Calculated properties

Q: What does PET-OMAD-S (machine-learned potential) give for GeSi3O8 in No. 143 (-1.2% (0001) biaxial strain)?
A: The E_strain is 0.897 meV/atom and the mean in-plane stress σ_∥ (positive = tensile) is -0.755 GPa.

Q: What does PET-MAD-S 1.6 (machine-learned potential) give for Pb6C5Ge in No. 146?
A: The lowest optical phonon frequency at Γ (imaginary shown as negative) is 50.27 cm^-1.

Task: estimate the DFT (PBEsol) result for Ti3VO8 in No. 71.
Answer: highest spin magnetic moment among all atomic sites 0.835 μ_B

Q: What does DFT (PBE) give for Hf2TiNbN4 in No. 74 (62% unlike-species pairs, Imma ordering)?
A: The E_form is -1.53 eV per atom.

Q: What does DFT-LDA give for MoSbI in No. 187 (keeping the MoAsI lattice)?
A: The average DOS within approximately ±0.2 eV of the Fermi level is 0.864 states/eV per atom.

Q: What does CHGNet 0.3.0 (machine-learned potential) give for orthorhombic-I HfO2 in No. 61 (+1.6% (001) biaxial strain)?
A: The E_strain is 6.615 meV/atom and the mean in-plane stress σ_∥ (positive = tensile) is 5.487 GPa.

Q: What does LDA (VWN) give for In4ISe2S in No. 8?
A: The average DOS within approximately ±0.2 eV of the Fermi level is 0.475 states/eV per atom.

Q: What does PBE+D3(BJ) give for Na2H3CO4F in P21/m (+2% biaxial strain in the (010) plane, other dimensions held) (remark: doubtful)?
A: The m_h* (harmonic average over directions) is 6.366 m_0.

Task: estimate the PBE0 result for B2NP in R3m (+2.4% uniaxial strain along [0001]) (remark: doubtful: the step to a band edge, which was taken from another method's bands, may not hold here).
Answer: computed energy gap 1.46 eV

Q: What does DFT (PBEsol) give for FeInO3 in No. 155?
A: The K_0 is 180 GPa.

Q: What does DFT (PBE) give for PtPdSi2 in Pmn21?
A: The average DOS within approximately ±0.2 eV of the Fermi level is 0.245 states/eV per atom.

Q: What does DFT (PBEsol) give for PbSi5C6 in No. 156?
A: The E_form is 0.16 eV per atom.

Q: What does PET-OMat-S (machine-learned potential) give for In4Sb3N in No. 215?
A: The volume is 30.3 Å³/atom.

Q: What does DFT (PBE) give for Cs2InBiBrCl5 in No. 107 (-0.75% axial strain in the [001] direction)?
A: The m_h* (harmonic average over directions) is 0.176 m_0, the E_strain is 0.245 meV/atom and the σ_uniaxial (tensile > 0) is -0.207 GPa.

Q: What does HSE06@PBE give for GeSiO4 in No. 65?
A: The computed energy gap is 4.63 eV.

Q: What does PET-MAD-S 1.6 (machine-learned potential) give for Hf2PtNiGe2 in No. 115 (+2% (001) biaxial strain)?
A: The lowest optical phonon frequency at Γ (imaginary shown as negative) is 92.61 cm^-1.

Q: What does DFT (PBE) give for TaW4Nb3 in No. 65?
A: The volume is 17.1 Å³/atom.

Q: What does PET-OMat-S (machine-learned potential) give for Ag2AuSn in No. 59?
A: The E_form is -0.07 eV per atom.

Task: estimate the PBE+D3(BJ) result for ZrTiCl8 in No. 3.
Answer: Hill-averaged shear modulus G_H 6.83 GPa, Hill Young's modulus E_H 17.32 GPa and VRH Poisson's ratio 0.269

Q: What does DFT (PBEsol) give for BaAlBO3F2 in P-62c (-1.5% biaxial strain in the (0001) plane)?
A: The volume is 11.8 Å³/atom.
As measured, unstrained BaAlBO3F2 (P63/m) has a volume of 12.12 Å³/atom (diffraction).

Task: estimate the DFT (PBE) result for gamma-Si3N4 in Fd-3m.
Answer: Hill-averaged shear modulus G_H 248.6 GPa, Hill Young's modulus E_H 581.6 GPa, relative total energy (P63/m phase taken as zero) 147.2 meV/atom, VRH Poisson's ratio 0.170 and estimated Vickers hardness (empirical correlation) 37.55 GPa
Measurements on it find a shear modulus of 148 GPa (γ, spinel, nanoindentation), a Young's modulus of 583.8 GPa (cubic spinel (gamma), ceramic, Brillouin scattering), a Poisson's ratio of 0.28 (γ, 298 K) and a Vickers hardness of 35 GPa.

Task: estimate the DFT-LDA result for hexagonal-diamond Ge in P63/mmc (+1% uniaxial strain along [11-20]).
Answer: volume 22.0 Å³/atom
Measurements on unstrained Ge (Fd-3m) find a volume of 22.63 Å³/atom (diffraction).

Q: What does DFT (PBE) give for AgNdO2 in I41/amd?
A: The a-axis length is 4.675 Å, the cell parameter along the c axis is 11.70 Å, the density is 7.382 g/cm³ and the mean NN distance is 2.381 Å.

Q: What does DFT (PBE) give for In2GaPAs2 in No. 44?
A: The E_form is -0.26 eV per atom.